Computed values

crystal, symmetry, system, theory, remark, result, experimental value
La2MgCrO6, P-1, (021) surface, the study of adsorption in HSE06+D4 (starting from r²SCAN's structures), -, HSE06-D4 adsorption energy of CO -1.01 eV, -
potassium carbodiimide, No. 12, -, "the study of doping limits (r²SCAN, against HSE06's band edges)", -, n-type Fermi-level pinning position below the conduction band edge 0.886 eV; E_F − E_V at the p-type doping limit 1.29 eV, -
Au1 H2 Pt2(114) surface, No. 139, -, DFT (r2SCAN), "on (114), with the saddle 0.43 eV below the gas", dissociative adsorption barrier of gas-phase H2 (r2SCAN) 0 eV, -
ZnBe3Te4, I-42m, -, "the study of doping limits (r²SCAN, against HSE06's band edges)", -, E_F − E_V at the p-type doping limit -0.80 eV; n-type Fermi-level pinning position below the conduction band edge 0.83 eV, -
C2 Ta2 Zr1(105) surface, No. 71, -, r²SCAN+rVV10, -, surface energy γ 2.8 J m⁻², -
lithium hexafluorohafnate, No. 162, -, DFT (r2SCAN), -, ΔH_f -3.7 eV/atom, -
Al7 Ca3 Cu2, No. 166, -, DFT (r2SCAN), -, net spin moment 0.0 Bohr magnetons per atom, -
ordered Hf0.25Ti0.75N, No. 65, -, DFT-PBEsol, -, average volume per atom 10 Å³/atom, -
Nb1 Pd1 Te5, No. 63, -, vdW-DF-cx, -, crystal density 7.35 g cm⁻³; DOS at E_F 0.29 per eV per atom, -
C3 Cr2 Ta2, No. 12, -, DFT (r2SCAN), -, net spin moment 0.0 Bohr magnetons per atom, -
inverse Heusler Mn2RuSi, F-43m, -, DFT (r2SCAN), -, theoretical energy gap 0.0 eV, -
Mg2 P2 Sr1, No. 164, -, DFT (r2SCAN), -, average volume per atom 23 Å³/atom, -
LaMg2PN4, I-42m, -, DFT (r2SCAN), -, shear modulus G 77 GPa; Young's modulus 196 GPa, -
Th3Ru, Pnma, -, DFT (r2SCAN), -, net spin moment 0.0 Bohr magnetons per atom, -
Ca8Mn15CoSb16, Cm, -, r²SCANh, -, theoretical energy gap 0.7 eV, -
Cl2 F1 Tm1, No. 71, zirconium incorporated on the thulium sublattice (Zr_Tm), the study of a defect in HSE06 (with r²SCAN+rVV10's lattice and size correction), 4f levels left out, "deepest defect energy level above the VBM or below the CBM, whichever is closer (DFT-HSE06) 2.00 eV; dopant donor level below the CBM (HSE06) 2.00 eV", -
Ba2 In1 La1 Se5(113) surface, No. 36, -, r²SCAN+rVV10, may be polar, surface energy γ 0.6 J m⁻², -
CsLaP2S6, P21/c, -, DFT (r2SCAN), -, net spin moment 0.0 Bohr magnetons per atom, -
Bi3MnNb12O36, P1, -, DFT (r2SCAN), the magnetic order is undecided, largest atomic magnetic moment 3.26 μB; μ_0M_s 0.07 T; ferromagnetic stabilization energy relative to the lowest competing magnetic order 0.0 meV per magnetic atom, -
Cr3 N1 Nb3, No. 227, -, DFT (r2SCAN), -, largest atomic magnetic moment 1.08 μB; μ_0M_s 0.08 T; magnitude of the spin polarisation of the Fermi-level density of states 42 %, -
wurtzite InN, P63mc, -, HSEsol, -, average volume per atom 15 Å³/atom, volume = 15.39 Å³/atom (diffraction)
As1 Mg1 Na1, No. 129, start: r²SCAN, GW (G0W0 from r²SCAN), -, theoretical energy gap 2.3 eV, -
Ru1 Si2, No. 64, carbon interstitial (C_i), DFT (r2SCAN), -, C–host binding energy for a single guest atom -3.91 eV; relaxation volume of one C interstitial 11.1 Å³; ΔM_tot of the cell on adding one C atom 0.00 μB, -
La4 O9 Zn3, No. 62, -, DFT (r2SCAN), -, crystal density 6.68 g cm⁻³; energy relative to the most stable decomposition products 55 meV per atom; cohesive energy (E_coh) 5.72 eV/atom, -
Ni1 Pd1 Si1(11-21) surface, No. 189, -, DFT (r2SCAN), "on the NiSi side of (11−21), C next to Ni, O to Si", activation barrier E_a for CO2(ads) dissociation calculated with the r2SCAN functional 0.26 eV, -
Be2 F8 K2 Pb1, No. 166, -, r²SCAN+rVV10, -, energy separation to the next conduction band at the CBM 1.14 eV; minimum splitting between the top two valence bands near the VBM 0.85 eV; effective hole mass m_h* along the direction of smallest mass 4.51 mₑ; largest principal effective mass of holes 7.24 mₑ; absolute VBM offset between spin channels 0.00 eV; energy separation between the highest and second-highest valence bands at the VBM k-point 1.00 eV, -
La1 N3 Sc2, No. 164, -, hybrid DFT (HSE06), -, theoretical energy gap 0.6 eV, -
As1 Nb1 Te1, No. 71, -, DFT (r2SCAN), -, bulk modulus K 96 GPa, -
Cu2 N4 Sr5, No. 130, elements: metals, DFT (r2SCAN), -, energy cost of the most favourable interchange of two atoms of different species 2.10 eV, -
Ag1 Ga1 S3 Zn1, No. 8, -, G0W0 with spin-orbit coupling, -, theoretical energy gap 2.1 eV, -
Ga2 Se6 Zn3, No. 146, -, DFT (r2SCAN), -, bulk modulus K 46 GPa, -
Ge1 Ti2 Zr1(100) surface, No. 86, -, r²SCAN+rVV10, -, work function Φ 3.9 eV, -